Simulation summary

| Crystal | Symmetry | System | Method | Remark | Result | measured |
|---|---|---|---|---|---|---|
| CsPbIClBr | Pmmm, orthorhombic | +1.5% shear strain between [010] and [100] | PBEsol | - | calculated smallest direct gap 1.284 eV | - |
| bcc elemental iron | - | - | PBE | - | mean distance to the nearest neighbour 2.451 Å; lattice constant a 2.831 Å; mean distance from the Fe site to its 8 nearest neighbours 2.451 Å | a = 2.866 Å (α) |
| PbSnSSe | P4/mmm, tetragonal | - | PET-OMat-S (machine-learned potential) | without LO-TO splitting | top optical phonon 94 cm⁻¹ | - |
| MgAuBi | P4/nmm | - | PBE+D4 | - | calculated band gap 0.0 eV | - |
| Al2PAs | R3m | - | GW (G₀W₀@PBE) | - | calculated band gap 2.1 eV | - |
| ordered Sn<sub>0.75</sub>Si<sub>0.25</sub> | P3m1, trigonal | - | PBE | - | volume 32 Å³ per atom | - |
| barium aluminum tantalate | P4/mmm, tetragonal | - | LAK | doubtful | mean electron mass 0.47 electron masses | - |
| fcc elemental cadmium | - | - | PBEsol+D3(BJ) | - | volume 20 Å³ per atom | Cd (P63/mmc): volume = 21.59 Å³/atom (diffraction) |
| cubic neodymium aluminum oxide | - | - | PBE | - | energy of formation -3.2 eV per atom | NdAlO3 (perovskite, R-3c): formation enthalpy = -1794.1 kJ/mol (298 K) |
| dimolybdenum nitride | I4<sub>1</sub>/amd, tetragonal | -1.2% biaxial strain in the (001) plane | PBEsol | - | strain normal to the (001) plane 1.223 % | - |
| ordered Sc<sub>0.5</sub>In<sub>0.25</sub>Al<sub>0.25</sub>N | P3m1, trigonal | - | GW (G₀W₀@PBE) | - | calculated band gap 2.6 eV | - |
| Ta<sub>2</sub>PbSiGe<sub>4</sub> | P-42m, tetragonal | -1% biaxial strain in the (001) plane | PET-MAD-S 1.6 (machine-learned potential) | - | volume 26 Å³ per atom | - |
| NiFe | Pm-3m, cubic | at 7.5 GPa | PET-OMat-S (machine-learned potential) | without LO-TO splitting | top optical phonon 273 cm⁻¹ | - |
| TaNb<sub>2</sub>AsO<sub>10</sub> | Pm, monoclinic | - | optB86b-vdW | - | hole mass (harmonic mean over directions) 1.720 m_e | - |
| MgGa<sub>2</sub>GeN<sub>4</sub> | Pmm2, orthorhombic | +1% biaxial strain in the (001) plane | HSE06@PBE | - | calculated band gap 2.3 eV | - |
| ordered GeS<sub>1.25</sub>Se<sub>0.75</sub> | - | isolated sheet, on the lattice of Sn4S5Se3 | PBEsol | doubtful | ionization potential 6.3 eV | - |